Simulation summary

Compound	Space group	Method	Result	experimental value
monoclinic C18H12Br2S4	#14	r²SCAN+rVV10	m_e* (DOS) 2.3 mₑ; effective density of states in the conduction band at 300 K 8.5e+19 cm^-3; CB1–CB2 separation 0.00 eV; hole mass 2.7 mₑ; hole density-of-states effective mass 4.3 mₑ; effective density of states at the valence band edge at 300 K 2.2e+20 cm^-3	-
orthorhombic Cs2Pb2BrCl5	#38	r²SCAN+rVV10	m_e* (DOS) 0.52 mₑ; effective density of states in the conduction band at 300 K 9.4e+18 cm^-3; CB1–CB2 separation 0.03 eV; hole mass 0.29 mₑ; hole density-of-states effective mass 0.28 mₑ; effective density of states at the valence band edge at 300 K 3.6e+18 cm^-3	-
triclinic TlAg2SnBr8	#2	r²SCAN+rVV10	m_e* (DOS) 3.7 mₑ; effective density of states in the conduction band at 300 K 1.8e+20 cm^-3; ΔE to next CB (same spin) 1.32 eV; hole mass 7.1 mₑ; hole density-of-states effective mass 9.1 mₑ; effective density of states at the valence band edge at 300 K 6.9e+20 cm^-3	-
2H-MoSe2	-	r²SCAN+rVV10	m_e* (DOS) 2.0 mₑ; effective density of states in the conduction band at 300 K 7.2e+19 cm^-3; CB1–CB2 separation 0.50 eV; hole mass 0.93 mₑ; hole density-of-states effective mass 0.92 mₑ; effective density of states at the valence band edge at 300 K 2.2e+19 cm^-3	MoSe2 (P63/mmc): hole mass = 0.6 m_e (monolayer, 80 K, micro-ARPES)